Computed values

L10 AgSbTe2 by MACE-MPA-0 (machine-learned potential) => volume 28.9 Å^3/atom [experiment: volume = 27.91 Å³/atom (293 K, diffraction)]
Ta3NbC4 [Pmmm, no. 47] by DFT (r2SCAN) (remark: doubtful: it includes the strain energy of another functional's geometry) => total-energy difference E − E(ordered I4/mmm) -0.572 meV per atom
Sn3Se2O4 [C2] by HSE06@PBE => computed Eg (direct) 1.797 eV
LiAuGa2 [Fm-3m, no. 225], lattice parameters set to LiIrGa2 values by DFT (r2SCAN) => N(E) within ~0.2 eV of EF 0.193 states/eV per atom, mean Fermi speed 11.48 10⁵ m/s, isotropic shear modulus μ (Hill approximation) 22.48 GPa, polycrystalline Young's modulus (Hill) 64.43 GPa, elastic modulus C11 161.9 GPa, elastic modulus C12 159.8 GPa
LuScGaAlO6 [Cm, no. 8] by DFT (PBE) => ρ 5.997 g cm⁻³, average nearest-neighbor distance 1.931 Å, cell length a 11.92 Å, lattice constant b 3.232 Å, lattice parameter c 5.958 Å, angle β between the conventional lattice vectors a and c 95.27 °
Ce2ZnZrO6 [Fm-3m, no. 225] by SevenNet-0 (machine-learned potential) (remark: without LO-TO splitting) => highest phonon wavenumber at q = 0 (without LO–TO splitting) 800 1/cm
Mg3HgS2Se2 [Cm, no. 8] by DFT (LDA) => conduction-band effective mass 0.14 m₀
SnSi2Ge3 [Cc, no. 9], (001)-plane biaxial strain: -1.5% by DFT (r2SCAN) => computed Eg (direct) 1.066 eV
NbAsI [Cm, no. 8], uniaxial strain ε = -1.5% along [100] by DFT (PBE) => longest Nb bond length in the first coordination shell 3.141 Å, avg. transverse strain εT 0.986 %
Hf3W3Zn4 [Amm2] by PET-OMAD-S (machine-learned potential) => volume 16.2 Å^3/atom
SnZnO2 [P4/nmm, no. 129] by rev-vdW-DF2 (remark: without LO-TO splitting) => highest phonon wavenumber at q = 0 (without LO–TO splitting) 561 1/cm
WMo3N4 [P2/m], +1.2% biaxial strain in the (010) plane by DFT (r2SCAN) => computed band gap Eg 0.00 eV
Cs4ZnCl6 [Im-3m, no. 229], under 3 GPa pressure by DFT (PBEsol) (remark: without LO-TO splitting) => highest phonon wavenumber at q = 0 (without LO–TO splitting) 203 1/cm
HfSnS4 [Cmmm, no. 65] by optB88-vdW => N(E) within ~0.2 eV of EF 0.074 states/eV per atom
SnHfSi2O8 [Imm2, no. 44], lattice parameters set to SnGeSi2O8 values by mBJ => hole conductivity effective mass (directional harmonic mean) 1.711 m₀
D019 Fe3Sn [P63/mmc], +1% biaxial strain in the (0001) plane, other dimensions held by DFT (PBE) => average nearest-neighbor distance 2.548 Å, shortest bond length from Sn to its first coordination sphere 2.764 Å, longest Sn bond length in the first coordination shell 2.781 Å